Calculated properties

Y2O3 (space group P21/m, #11); PBE0@PBE; calculated Eg^dir: 5.293 eV; vs expt.: Y2O3 (Ia-3): band gap = 5.6 eV (approximate)
Ge2ZrSiO6 (space group P4/mmm, #123), in the Ge2ZrTiO6 lattice; GGA-PBE; calculated Eg^dir: 1.073 eV
Si2GeSn (space group P-4m2, #115), +1.5% (001) biaxial strain; GFN1-xTB (tight binding); ΔE vs. the undeformed cell: 3.095 meV atom⁻¹; average in-plane stress (tensile positive): 1.306 GPa
RbH8InN4 (space group P4/n, #85); GGA-PBE; average electron effective mass: 0.42 m_0
AcN (space group P63mc, #186); GGA-PBEsol; elastic modulus C44: 27.19 GPa; Voigt-Reuss-Hill Poisson ratio ν_VRH: 0.405; longitudinal sound velocity vl (polycrystalline): 3.555 km/s; transverse acoustic velocity vT in polycrystalline form: 1.423 km/s; ΘD (elastic): 165.8 K
cubic ReO3 (space group Pm-3m, #221), +0.5% (110) biaxial strain; WC; minimum optical phonon frequency ω_min at the Γ point (imaginary modes negative): 357.9 cm-1
MoSi2-type Hf2Cu, -0.8% (001) biaxial strain; GGA-PBEsol; average volume per atom: 17.9 Å^3/atom; vs expt.: unstrained Hf2Cu (I4/mmm): volume = 18.64 Å³/atom (diffraction)
Ti5CN4 (space group I4/m, #87), biaxially strained by +1.6% in the (001) plane, cell otherwise fixed; r²SCAN; calculated electronic band gap: 0.00 eV
La2Sc2SnSi (space group I4mm, #107), -0.5% (001) biaxial strain; MACE-MPA-0 (machine-learned potential); ΔE vs. the undeformed cell: 0.444 meV atom⁻¹; average in-plane stress (tensile positive): -0.533 GPa
Mg2FeIr5C2 (space group P4/mbm, #127); GGA-PBE; E_form: 0.06 eV/atom
CdZn2O3 (space group Cm, #8), +2% [010] uniaxial strain; GGA-PBEsol; average volume per atom: 13.2 Å^3/atom
MgO (space group P42/mnm), on the lattice of ZnO; PET-MAD-S 1.6 (machine-learned potential) (remark: without LO-TO splitting); highest-frequency Γ mode without LO–TO splitting: 621 cm-1; vs expt.: unstrained MgO (rocksalt, Fm-3m): highest zone-centre phonon = 401 cm⁻¹ (powder, IR absorption)
Fe3Pt2Pd3Cu4 (space group P2/m); GGA-PBEsol (remark: not the ground state); average volume per atom: 13.0 Å^3/atom
NbMoRh6 (space group P-6m2, #187); WC (remark: doubtful: it includes the strain energy of another functional's geometry); E_form: -0.41 eV/atom
NaAgCr3O7 (space group Fmmm, #69); PBE+U; magnetic moment per atom: 0.50 μB/atom
NbMoCSi (space group P3m1, #156), P3m1-type order, 57% pairs of dissimilar atoms; rSCAN; DOS within ~0.4 eV of EF: 0.552 states/eV per atom
CaZn5O6 (space group P-4m2, #115); HSE06@PBE; calculated Eg^dir: 2.659 eV
parkerite-type Pd3Bi2Se2, -1% (100) biaxial strain; GGA-PBE; average volume per atom: 22.5 Å^3/atom
Sc2Ge2Se5 (space group P-3m1, #164); HSE; calculated Eg^dir: 1.202 eV
HfGeN2 (space group P4/mmm, #123); optB88-vdW; DOS within ~0.2 eV of EF: 0.356 states/eV per atom; mean Fermi speed: 6.888 10⁵ m/s; Hill shear modulus: 84.65 GPa; Hill Young's modulus EH: 220.5 GPa; elastic modulus C11: 312.7 GPa; elastic modulus C12: 131.8 GPa
TaVS5 (space group Pm, #6), under an applied pressure of 5 GPa; r²SCAN; DOS within ~0.2 eV of EF: 0.281 states/eV per atom
AuPd3Sn4 (space group C2/m, #12); PET-OMat-S (machine-learned potential); minimum optical phonon frequency ω_min at the Γ point (imaginary modes negative): 51.38 cm-1
CrBr2 (space group P-1, #2); SevenNet-l3i5+D3(BJ) (machine-learned potential); average volume per atom: 26.0 Å^3/atom
marcasite-type FeSe2; r²SCAN; calculated Eg^dir: 1.255 eV